DFT results

PBEsol predicts that YAlO3 in Pnma has a ΔE relative to Pm-3m of -131.5 meV per atom.
revTPSS predicts that calcite-type VBO3 (remark: doubtful: so small a gap may close between the k-points) has a calculated E_gap of 0.09 eV.
Experiment gives unstrained SrMnO3 (P63/mmc) a volume of 11.64 Å³/atom (diffraction). PBE predicts that 4H-SrMnO3 ((0001) plane strained biaxially by -1.5%) (remark: not the ground state) has an atomic volume of 11.8 Å^3/atom.
PBE+U predicts that tetragonal Sr2Ca2V3O10 in I4/mmm has an atomic volume of 12.5 Å^3/atom.
As measured, unstrained GaN (wurtzite, P63mc) has an electron mass of 0.2 m_e (at band edge). PW91 gives rock-salt GaN in Fm-3m (under uniaxial strain of +0.8% in the [111] direction) an average electron effective mass of 0.22 m_e.
PBE gives spinel MnIn2O4 a lowest Γ-point phonon frequency excluding acoustic modes (imaginary reported as negative) of 79.41 cm-1.
r2SCAN gives rhombohedral Li2NbOsO6 in R3 (remark: doubtful: it includes the strain energy of another functional's geometry) an E_form of -2.14 eV/atom.
rVV10 predicts that trigonal PbZnS2 in P3m1 has an E_form of -0.63 eV/atom.
PBEsol predicts that trigonal AgPrH2 in P-3m1 (under 1.5 GPa pressure) has an atomic volume of 17.7 Å^3/atom.
GFN1-xTB (tight binding) gives γ-CuBr (under uniaxial strain of +2% in the [111] direction) a strain energy of 1.383 meV per atom and a uniaxial stress σ (positive in tension) of 0.907 GPa.
PBE predicts that rhombohedral Zn5SSe2Te2 in R3m (remark: doubtful: the differences between the cells may be largely numerical noise or rounding) has an average electron effective mass of 0.09 m_e.
optB86b-vdW gives monoclinic TiSiO4 in P21 (remark: doubtful) an average electron effective mass of 2.29 m_e.
vdW-DF gives tetragonal VWO5 in I4mm an E_form of -2.28 eV/atom.
WC predicts that monoclinic Ni2Cu5 in C2/m ((001) plane strained biaxially by -3%) has a calculated E_gap of 0.00 eV.
Measurements on unstrained TiO2 (phase not stated) find a refractive index of 2.5 (white pigment) and a size of the birefringence of 0.287 (single crystal). Measurements on unstrained TiO2 (rutile, P42/mnm) find an electronic permittivity of 7.37 (weighted mean over directions). PBEsol gives TiO2 in P42/nmc (on the lattice of HfO2) a lowest Γ-point phonon frequency excluding acoustic modes (imaginary reported as negative) of -134.5 cm-1, an average ε_∞ of 8.683, a zero-frequency electronic refractive index (directional average) of 2.947 and a linear birefringence (e-ray index minus o-ray index) of -0.593.
r2SCAN gives monoclinic HfGe2SiO8 in C2/m an E_form of -2.56 eV/atom.
PET-OMat-S+D3(BJ) (machine-learned potential) gives triclinic ScGa2Al2N5 in P1 a bulk modulus K of 221 GPa.
In the lab, NiSe (phase not stated) shows a formation enthalpy of -74.893 kJ/mol, or -0.38811 eV/atom. rev-vdW-DF2 predicts that NiAs-type NiSe has an E_form of -0.27 eV/atom.
PBEsol gives ZrTaVSi6 in P2 (+1.5% uniaxial strain along [010]) a DOS within ~0.2 eV of E_F of 0.284 states/eV per atom.
rev-vdW-DF2 predicts that monoclinic Ge8SSe7 in Pm ((001) plane strained biaxially by +3%) has a hole effective mass (harmonic mean over directions) of 0.507 m_e, a strain energy of 10.93 meV per atom and a ⟨σ_∥⟩ (tension positive) of 2.388 GPa.
MACE-MPA-0 (machine-learned potential) gives orthorhombic Ru3O8 in Cmmm a Hill-averaged shear modulus G_H of 98.75 GPa, a Young's modulus (Voigt–Reuss–Hill average) of 259.2 GPa, a ν_VRH of 0.312, a v_L (polycrystal) of 7.894 km s⁻¹, an aggregate shear-wave velocity V_S of 4.125 km s⁻¹ and a Debye temperature from elastic constants of 613.8 K.
Experiment gives MoC (phase not stated) a formation enthalpy of -28.5 kJ/mol (298.15 K). LDA predicts that trigonal MoC in P3m1 has an E_form of 0.20 eV/atom.
PBE gives rhombohedral GaScAl2O6 in R3 ((11-20) plane strained biaxially by +1.6%) a lattice constant c of 13.72 Å, a mass per unit volume of 4.365 g/cm^3, an average distance from each atom to its closest neighbor of 1.932 Å, a shortest bond length from O to its first coordination sphere of 1.891 Å, a maximum first-shell bond length around oxygen of 2.225 Å and an ε_zz (z normal to the (11-20) plane) of -1.200 %.
PBEsol gives rock-salt SrS in Fm-3m (at 3 GPa) an average electron effective mass of 0.38 m_e.